Mo3MnLi2O8 (space group P6_3mc, No. 186) was studied in AM05, where its magnetic moment per atom equals 0.36 Bohr magnetons per atom.
MnFeSSe (space group R3m, No. 160) (-1.2% isotropic strain within the (10-10) plane) was studied in vdW-DF, where its magnetic moment per atom equals 1.25 Bohr magnetons per atom.
cubic SrRuO3 (space group Pm-3m) was studied in PW91, where its magnetic moment per atom equals 0.36 Bohr magnetons per atom. In experiments on SrRuO3 (orthorhombic perovskite, Pnma), the saturation moment per atom is 0.32 μB (single crystal, magnetization).
L21 InNi2Mn (keeping the MnCu2In lattice) was studied in PW91, where its magnetic moment per atom equals 1.10 Bohr magnetons per atom. When unstrained InNi2Mn (Fm-3m) is measured, the saturation moment per atom is 1.028 μB (5 K, SQUID magnetometry).
V2STe2 (space group P-6m2, No. 187) (FM state) was studied in optB86b-vdW, where its magnetic moment per atom equals 0.24 Bohr magnetons per atom.
Within DFT-PBE, FeMnSr2O6 (space group P4/mmm, No. 123) (-0.75% isotropic strain within the (001) plane) is found to have a magnetic moment per atom of 0.67 Bohr magnetons per atom.
Within DFT-r2SCAN, Al2PtTi (space group Fm-3m, No. 225) (at p = 4.5 GPa) is found to have a magnetic moment per atom of 0.55 Bohr magnetons per atom.
Within PBE+D3(BJ), TiReSe4 (space group P-6m2) (at 0.5 GPa) is found to have a magnetic moment per atom of 0.07 Bohr magnetons per atom.
Cu2MnZr (space group P4mm, No. 99) (keeping the ZrTiCu2 lattice) was studied in DFT (LDA), where its magnetic moment per atom equals 0.85 Bohr magnetons per atom.
CoPtRu2Si4 (space group Pm, No. 6) was studied in DFT-PBEsol, where its magnetic moment per atom equals 0.04 Bohr magnetons per atom.
FeLa2BiO6 (space group R-3) (+1.6% uniaxial strain along [1-100]) was studied in DFT-r2SCAN, where its magnetic moment per atom equals 0.50 Bohr magnetons per atom.
Within DFT-PBEsol, Mg2MnVO6 (space group P4/mmm) is found to have a magnetic moment per atom of 0.27 Bohr magnetons per atom.
NiCoHfSi2 (space group I-4m2, No. 119) was studied in DFT-PBE, where its magnetic moment per atom equals 0.16 Bohr magnetons per atom.
Within PBE+U, Co5Li2Si4O14 (space group P-1, No. 2) is found to have a magnetic moment per atom of 0.12 Bohr magnetons per atom.
Within DFT-PBE, Nb2ZrTiO8 (space group Pmm2) is found to have a magnetic moment per atom of 0.04 Bohr magnetons per atom.
Within DFT-r2SCAN, Co3ScP2 (space group P6/mmm, No. 191) is found to have a magnetic moment per atom of 0.02 Bohr magnetons per atom.
Li3VTe4 (space group Pm-3m) was studied in DFT-PBEsol, where its magnetic moment per atom equals 0.52 Bohr magnetons per atom.
FePt (iron platinum) (space group R-3m, No. 166) was studied in DFT-PBEsol, where its magnetic moment per atom equals 1.58 Bohr magnetons per atom. When FePt (L1_0, P4/mmm) is measured, the saturation moment per atom is 1.7 μB (approximate value, magnetometry).
Within DFT-r2SCAN, Zn5CuO6 (space group Cm, No. 8) is found to have a magnetic moment per atom of 0.08 Bohr magnetons per atom.
Within DFT-PBEsol, Ru3Co3Ni (space group R3m) (-1.5% uniaxial strain along [0001]) is found to have a magnetic moment per atom of 0.63 Bohr magnetons per atom.
MnK3Cs3O4 (space group P6_3mc, No. 186) was studied in DFT-r2SCAN, where its magnetic moment per atom equals 0.46 Bohr magnetons per atom.
Within DFT-PBEsol, Cr4FeCoS8 (space group F-43m, No. 216) (remark: not the ground state; doubtful) is found to have a magnetic moment per atom of 0.84 Bohr magnetons per atom.
Within DFT-PBEsol, AgHoTe2 (space group I4_1/amd, No. 141) is found to have a magnetic moment per atom of 0.94 Bohr magnetons per atom.
SnCuNiCo (space group P2_1/m, No. 11) ([001] axis strained by +1.5%, remaining dimensions unchanged) was studied in DFT-PBE, where its magnetic moment per atom equals 0.33 Bohr magnetons per atom.
Within DFT-r2SCAN, TaErC2 (space group R-3m, No. 166) is found to have a magnetic moment per atom of 0.74 Bohr magnetons per atom.
Within DFT-HSE06, HfTi2SrO6 (space group R32, No. 155) (at p = 3 GPa) is found to have a magnetic moment per atom of 0.20 Bohr magnetons per atom.
Within WC, Pd3Pt2Fe2 (space group I4/mmm, No. 139) is found to have a magnetic moment per atom of 0.96 Bohr magnetons per atom.
MoNiSr4O8 (space group Cmmm, No. 65) was studied in PBE+U, where its magnetic moment per atom equals 0.14 Bohr magnetons per atom.
Mn2BaSrO5 (space group Pmmm, No. 47) was studied in DFT-PBEsol, where its magnetic moment per atom equals 0.78 Bohr magnetons per atom.
SnMoN2Br2 (space group P-6m2) was studied in DFT-PBE (remark: doubtful), where its magnetic moment per atom equals 0.17 Bohr magnetons per atom.
SrMn2As2 (space group P-3m1) was studied in DFT-r2SCAN (remark: not the ground state), where its magnetic moment per atom equals 1.33 Bohr magnetons per atom.
Fe2CoMn (space group P4/mmm) was studied in DFT (LDA), where its magnetic moment per atom equals 0.00 Bohr magnetons per atom.